Simulation summary

We ran GGA-PBEsol on Al6N5Sb (Cm) and found that its average volume per atom is 14 Å3/atom.

We ran r²SCAN on ScTaC2 (R-3m) (-0.8% biaxial strain in the (0001) plane) and found that its electronic density of states near the Fermi level (within about 0.2 eV) is 0.124 states/eV per atom, its strain-induced change in total energy is 2.570 meV per atom and its mean in-plane stress (negative in compression) is -4.573 GPa.

When ordered W<sub>0.5</sub>Mo<sub>0.5</sub> (Cmme, no. 67) (at 12 GPa) is calculated with GGA-PBEsol, the lowest Γ-point phonon frequency excluding acoustic modes (imaginary reported as negative) is 110.4 cm-1.

We ran r²SCAN on Mn2AgAl (P4/mmm) (spins ferromagnetic) and found that its electronic density of states near the Fermi level (within about 0.4 eV) is 0.618 states/eV per atom, its spin polarization ratio near the Fermi energy is -51.23 % and its largest on-site spin moment is 3.270 Bohr magnetons.

We ran GGA-PBE on AlInAsP (Pmm2, no. 25) and found that its computed bandgap energy is 1.1 eV.

When indium gallium phosphide (InGa<sub>5</sub>P<sub>6</sub>) (P3m1, no. 156) is calculated with PET-OMat-S (machine-learned potential), the average volume per atom is 22 Å3/atom.

When a sheet of MgAu2SiS4 is calculated with GGA-PBEsol, the IP is 5.4 eV.

We ran DFT-LDA on B1 InN (on the lattice of ScN) and found that its bulk modulus K is 340 GPa. Measurements on unstrained InN (Fm-3m) find a bulk modulus of 170 GPa.

We ran LAK on a nanosheet of silver indium iodide (AgInI<sub>2</sub>) and found that its IP is 5.7 eV.

When ordered NiGe<sub>0.25</sub>Si<sub>0.75</sub> (Pm, no. 6) is calculated with GGA-PBEsol (remark: doubtful: it includes the strain energy of another functional's geometry), the ΔH<sub>f</sub> is -0.5 eV atom⁻¹.

When HfBaO<sub>2</sub>F<sub>2</sub> (R3m, no. 160) is calculated with GGA-PBE, the ΔH<sub>f</sub> is -3.4 eV atom⁻¹.

When chalcopyrite AlCuS<sub>2</sub> (I-42d, no. 122) is calculated with PBE+D3(BJ), the ΔH<sub>f</sub> is -0.9 eV atom⁻¹.

We ran GGA-PBEsol on lead zirconium titanium oxide (Pb<sub>3</sub>ZrTi<sub>2</sub>O<sub>9</sub>) (Pmm2, no. 25) (+1% biaxial strain in the (001) plane, other dimensions held) and found that its strain-induced change in total energy is 2.588 meV per atom and its mean in-plane stress (negative in compression) is 3.008 GPa.

When hexagonal WSi<sub>2</sub> (P6<sub>2</sub>22, no. 180) (-4.5% biaxial strain in the (0001) plane, other dimensions held) is calculated with MACE-MPA-0+D3(BJ) (machine-learned potential), the strain-induced change in total energy is 146.1 meV per atom and the mean in-plane stress (negative in compression) is -42.37 GPa.

When pyrochlore Sn<sub>2</sub>Bi<sub>2</sub>O<sub>7</sub> is calculated with GGA-PBEsol, the average volume per atom is 14 Å3/atom.

When cobalt platinum nickel silicide (CoPtNi<sub>6</sub>Si<sub>8</sub>) (Pm, no. 6) is calculated with vdW-DF-cx, the electronic density of states near the Fermi level (within about 0.4 eV) is 0.278 states/eV per atom.